Simulation summary

We ran PET-OMat-S (machine-learned potential) on GeO2 (space group I41/amd) and found that its volume is 11 Å³ per atom. In experiments on GeO2 (P42/mnm), the volume is 9.20 Å³/atom (diffraction).
When Hf2O8TiZr (space group C222) ((001) plane strained biaxially by +4.5%) is calculated with PET-OMat-S+D3(BJ) (machine-learned potential), the volume is 14 Å³ per atom.
We ran PET-OMAD-S (machine-learned potential) on L12 Al3Lu and found that its volume is 18 Å³ per atom.
We ran PET-OMat-S (machine-learned potential) on N5TiZr4 (space group C2/m) ((001) plane strained biaxially by +1.5%) and found that its volume is 12 Å³ per atom.
When Cd2Hg2S3Se (space group R3m) is calculated with Stillinger-Weber (force field), the volume is 26 Å³ per atom.
When Hg2SSe (space group Cm) is calculated with Stillinger-Weber (force field), the volume is 27 Å³ per atom.
When F2HP (space group P212121) ((001) plane strained biaxially by -1.5%) is calculated with rev-vdW-DF2, the volume is 13 Å³ per atom.
When CdMg2Se4Zn (space group Pm) ([100] axis strained uniaxially by +1%) is calculated with revPBE, the volume is 28 Å³ per atom.
When zirconium diselenide (space group Fm-3m) is calculated with PBE, the volume is 24 Å³ per atom.
We ran PBEsol on cubic potassium hexabromostannate ((001) plane strained biaxially by +0.8%) and found that its volume is 33 Å³ per atom.
We ran PET-OMAD-S+D3(BJ) (machine-learned potential) on antimony sulfobromide (space group Pnma) and found that its volume is 24 Å³ per atom. In experiments on it, the volume is 26.18 Å³/atom (diffraction).
When AlAs6Ga2In3 (space group P3m1) is calculated with PET-OMat-S+D3(BJ) (machine-learned potential), the volume is 26 Å³ per atom.
We ran PET-MAD-S 1.6 (machine-learned potential) on GeO3Sn (space group Pm-3m) and found that its volume is 13 Å³ per atom.
When AlAs3Ga2 (space group Imm2) is calculated with PBEsol, the volume is 23 Å³ per atom.
We ran r²SCAN on CoNiSnSi (space group P4mm) and found that its volume is 14 Å³ per atom.
We ran PBEsol on O4TaV (space group P-4m2) and found that its volume is 10 Å³ per atom.
We ran PBEsol on AsMgO6V (space group Cm) and found that its volume is 12 Å³ per atom.
When lanthanum copper oxyselenide (space group P4/nmm) ((110) plane strained biaxially by -2%) is calculated with PBE, the volume is 18 Å³ per atom. When unstrained LaCuOSe (P4/nmm) is measured, the volume is 18.19 Å³/atom (diffraction).
When HgS4Zn3 (space group Pm) is calculated with PET-OMAD-S (machine-learned potential), the volume is 21 Å³ per atom.
We ran optB88-vdW on AuCl6Na2Y (space group Fm-3m) (at 2 GPa) and found that its volume is 28 Å³ per atom.
When Ba3O9TaTi2 (space group P4/mmm) is calculated with MACE-MPA-0 (machine-learned potential), the volume is 14 Å³ per atom.
We ran r²SCAN on Al2BN3 (space group P3m1) (at 4 GPa) and found that its volume is 9 Å³ per atom.
We ran PW91 on Pb2SSe (space group R-3m) and found that its volume is 29 Å³ per atom.
When AlAsAuI (space group R3m) is calculated with SCAN, the volume is 27 Å³ per atom.